Computed values

Within r²SCAN+rVV10, BrCu3K2Se2 [R-3m] is found to have a B0 of 19 GPa. O6Pt2V [C2/m] (temperature: 300, grain: 50) was studied in Boltzmann equation in r²SCAN+U (remark: without scattering by spins), where its average lattice thermal conductivity at 300 K from the Boltzmann transport equation with r2SCAN+U equals 26.40 W/mK, its lowest directional κL at 300 K (r2SCAN+U, phonon BTE) equals 21.30 W/mK, its lattice thermal conductivity anisotropy κ_max/κ_min at 300 K (r2SCAN+U, BTE) equals 1.60 and its average lattice thermal conductivity at 300 K for a grain size of 50 nm (r2SCAN+U) equals 6.8 W/mK. Cu2Ga4Te7 [C2] was studied in HSE06, where its theoretical E_gap equals 1.42 eV. In the lab, Cu2Ga4Te7 (sphalerite, F-43m) shows an optical gap of 1.04 eV (300 K, absorption). Nb3Sb [Pm-3n] was studied in GGA-PBEsol, where its B0 equals 187 GPa. X2-O5SiY2 [C2/c] was studied in r²SCAN, where its B0 equals 99 GPa. Experimentally, O5SiY2 (C2/c) has a bulk modulus of 108 GPa (polycrystal, impulse excitation). a (221)-oriented Heusler AlCu2Hf surface was studied in GGA-PBEsol, where its E_surf equals 2.10 J/m^2. La7Ni4S8Se8Sr [Cm] was studied in r²SCAN, where its B0 equals 75 GPa. Within r²SCAN, PtS [P6222] is found to have a ρ_calc of 11.04 g/cc, a formation energy ΔEcp relative to the most competing phases of 309 meV per atom and an E_coh of 4.55 eV/atom. Experimentally, PtS (P42/mmc) has a cohesive energy of 921 kJ/mol (heats of formation). Experimentally, PtS (cooperite, P42/mmc) has a density of 10.254 g/cm³ (298 K, X-ray diffraction). Within r²SCAN with independent particles and HSE06's gap, at long wavelengths, Mo3S16Te6W8 [P321] is found to have an independent-particle birefringence Δn in the long-wavelength limit of 0.695 and a long-wavelength refractive index (IPA) of 3.55. Within r²SCAN, TlBaAg2Cu2Se4 [Cmm2] is found to have a B0 of 47 GPa. Within PET-MAD, in a cluster expansion on structures that the potential relaxed and DFT didn't, BaCu2KSb2 [P-3m1] (pair: Ba K) is found to have an antisite fraction at 1000 K from an MLIP-based cluster expansion of 49.9 % and an energy of ordering from the cluster expansion of a machine-learned force field of -2 meV per atom. Within r²SCAN+rVV10, a (11-21)-oriented Hg2Sn surface [P-3m1] is found to have an electron work function of 4.27 eV. Within optB86b-vdW, As2GeSn2 [R-3m] is found to have a ρ_calc of 6.41 g/cc, a formation energy ΔEcp relative to the most competing phases of 69 meV per atom and a DOS at the Fermi level of 0.31 per eV per atom. Within r²SCAN+U, Ba2CuTeO6 [I4/mmm] is found to have a ρ_calc of 6.85 g/cc and a formation energy ΔEcp relative to the most competing phases of 7 meV per atom. Within r²SCAN+rVV10, O16PbSn7 [Cmmm] is found to have a total magnetic moment per atom of 0.00 μB/atom. a (211)-oriented cubic pyrochlore Ge2O7Y2 surface was studied in r²SCAN, where its IP equals 6.10 eV. Within r²SCAN, the (102) surface of Be2InGa3Sn2As8 [P-4] is found to have an E_surf of 0.75 J/m^2. a (10-11)-oriented C3Nb2Zr surface [P63/mmc] was studied in r²SCAN, where its E_surf equals 2.42 J/m^2. FNi2O4V [P21/c] was studied in r²SCAN+U, where its G-modulus equals 41 GPa. Within GGA-PBEsol, a (113)-oriented Ga2H3NbSbTi8 surface [P4/mmm] is found to have an E_surf of 1.76 J/m^2. Within HSE06, CdHgMg2Se4 [I-42m] is found to have a theoretical E_gap of 1.98 eV. Cu2Ta3NbO11 [C2/c] was studied in r²SCAN+U, where its ρ_calc equals 7.45 g/cc and its formation energy ΔEcp relative to the most competing phases equals 27 meV per atom. CuLuO2 [R-3m] (temperature: 300) was studied in r²SCAN, where its κL,c(300 K) from DFT (r2SCAN) + phonon BTE equals 22.14 W/mK. The (110) surface of AgMg2AlSe4 [I-42m] was studied in r²SCAN+rVV10, where its E_surf equals 0.61 J/m^2. Within r²SCAN, Fe2Pd [Immm] is found to have a B0 of 170 GPa. Cs2SnTe4Zn [Cc] was studied in Boltzmann equation in r²SCAN+rVV10, where its wave-like tunneling fraction of the lattice thermal conductivity at 300 K from the Boltzmann transport equation with r2SCAN equals 51.61 %, its ratio of κL in the most conductive direction to that in the least conductive at 300 K (Boltzmann transport, r²SCAN) equals 1.51, its κ_lat along the lowest-conductivity axis (T = 300 K, BTE, r²SCAN) equals 0.19 W/mK, its r2SCAN Boltzmann-equation mean phonon linewidth relative to frequency at 300 K equals 7.31 % and its average lattice thermal conductivity at 300 K (r2SCAN+rVV10) equals 0.25 W/mK. Within r²SCAN with independent particles and HSE06's gap, at long wavelengths, GaN3 [P-43m] is found to have an independent-particle birefringence Δn in the long-wavelength limit of 0.000 and a long-wavelength refractive index (IPA) of 1.29. Ag2In8Rh7 [I4/mmm] was studied in GGA-PBEsol, where its total magnetic moment per atom equals 0.00 μB/atom. Within HSE06, GeSnTe2 [R3m] is found to have a theoretical minimum direct band gap of 0.77 eV. Within r²SCAN, Na2LiBe2F7 [P-421m] is found to have a theoretical E_gap of 8.04 eV. Within r²SCAN, a (210)-oriented GeIrMo6 surface [Pm-3] is found to have an electron work function of 4.51 eV. Cs3AlO3 [C2/m] was studied in HSE06, where its theoretical E_gap equals 4.19 eV.